Simulation summary

According to r2SCAN+D3(BJ), a wurtzite indium(III) arsenide(11-20) slab (P6_3mc, hexagonal) (10.7 Å thick layer) has an electron affinity (EA) of 4.11 eV. In the lab, InAs (phase not stated) shows an electron affinity of 4.9 eV (vacuum-cleaved surface).

At the PBEsol level, strontium lanthanum gallate (I4mm, tetragonal) shows a V/N of 13.2 Å3/atom.

At the PBE level, a WRuO4(100) slab (Cmmm, orthorhombic) (13.6 Å thick layer) shows a workfunction of 5.66 eV.

At the PBEsol level, Pb2HfZrO6 (Imm2, orthorhombic) shows a direction-averaged hole mass m_h (harmonic mean) of 0.568 mₑ.

According to PBE, the (100) surface of FeCoPt (Imm2) (6.6 Å film) (remark: doubtful: it includes the strain energy of another functional's geometry) has a surface formation energy of 2.07 J/m^2.

According to MACE-MPA-0 (machine-learned potential), a neutral tantalum-site vacancy (VTa) in ZrTaC2 (R-3m, rhombohedral) (supercell size: 28 atoms, reference: pure elements) has a defect formation energy of 6.16 eV.

According to PBEsol, Ag2Cu15PbN6 (C2/m, monoclinic) has a cell parameter a of 10.86 Å, a unit cell dimension b of 7.903 Å and a unit-cell parameter c of 8.902 Å.

According to HSE06, a Na3I2Br(11-20) slab (P-6m2, hexagonal) (8.6 Å thick layer) has an E_vac − E_VBM of 6.89 eV.

At the PBEsol level, a Na3Cl2I(10-10) slab (P-3m1, trigonal) (11.0 Å thick layer) (remark: doubtful: it includes the strain energy of another functional's geometry) shows a surface formation energy of 0.38 J/m^2.

At the HSE06@PBE level, a free-standing 2D crystal of PbFCl-type calcium hydride bromide (2L) shows an electron affinity (EA) of 2.00 eV.

At the PBE level, Mg substituting for Fe in TiFeO3 (R3c) (1 in 8) shows a substitutional energy of -3.62 eV.

According to HSE06, the (11-20) surface of Y2ScGaN4 (R3m) (4.9 Å film) has an electron affinity (EA) of 2.10 eV.

According to PBEsol, a lanthanum-on-calcium substitution (LaCa) in Ca2BiNbO6 (Amm2, orthorhombic) (1-in-8 replacement) has a calculated maximum gap around the Fermi energy of 1.412 eV and a calculated highest occupied to lowest unoccupied eigenvalue gap of 0.557 eV.

At the revPBE level, a neutral Os vacancy in orthorhombic OsB2 (Pmmn) (24-atom cell) shows a DOS near E_F (about ±0.4 eV) of 0.241 states/eV per atom.

At the PBEsol level, a copper antimony disulfide(100) slab (Pmn2_1, orthorhombic) (5.8 Å thick layer) shows a workfunction of 4.29 eV. As measured, CuSbS2 (Pnma) has a work function of 4.73 eV (thermally treated, after in vacuo surface cleaning, residual Na and oxide, XPS).

According to PBEsol, Cd substituting for Hg in LaHg (P4/mmm) (under +3% of biaxial strain in the (001) plane, 12.5% Cd) has a DOS near E_F (about ±0.4 eV) of 1.108 states/eV per atom.

According to PBE, a neutral tellurium-site vacancy (VTe) (next to 1 Bi and 2 Sc) in a sheet of BiScSeTe2 (20-atom supercell) (remark: doubtful) has an electron affinity (EA) of 4.66 eV.

At the r²SCAN level, an ordered Hg0.5Zn0.5Te(11-20) slab (R3m, rhombohedral) (6.7 Å thick layer) shows a surface formation energy of 0.22 J/m^2.

According to PBEsol, a sheet of Fe4S2TeSe (remark: doubtful) has a cell parameter a of 3.632 Å, a mean nearest-neighbour distance of 2.200 Å, a thickness between the outermost atoms of 2.776 Å, an average distance d_avg from Se to the 4 nearest atoms of 2.290 Å and an average distance d_avg from Te to the 4 nearest atoms of 2.457 Å.

At the rVV10 level, a free-standing 2D crystal of BaSrHf2Se12 (remark: doubtful) shows a workfunction of 5.56 eV.

According to rev-vdW-DF2, a neutral hafnium-on-niobium antisite defect (HfNb) in NbHfTe4 (P-6m2, hexagonal) (24-atom supercell) has a DOS near E_F (about ±0.4 eV) of 0.603 states/eV per atom.

At the PBEsol level, Rh2O3(II)-type indium(III) oxide shows a cell parameter a of 7.977 Å, a unit cell dimension b of 5.528 Å, a unit-cell parameter c of 5.615 Å, a density of 7.448 g/cc, a mean nearest-neighbour distance of 2.146 Å and an average distance d_avg from In to the 6 nearest atoms of 2.199 Å. Measurements on it find a = 7.929, b = 5.482, c = 5.59 Å (powder, on the paper's own axes). Measurements on In2O3 (Ia-3) find a density of 7.12 g/cm³ (bulk).

At the MACE-MPA-0+D3(BJ) (machine-learned potential) level, a wurtzite indium(III) nitride(10-10) slab (P6_3mc, hexagonal) (15.3 Å thick layer) shows a surface formation energy of 1.57 J/m^2.

According to PBEsol, the (11-20) surface of GaBAs2 (R3m) (5.5 Å film) has a workfunction of 5.06 eV.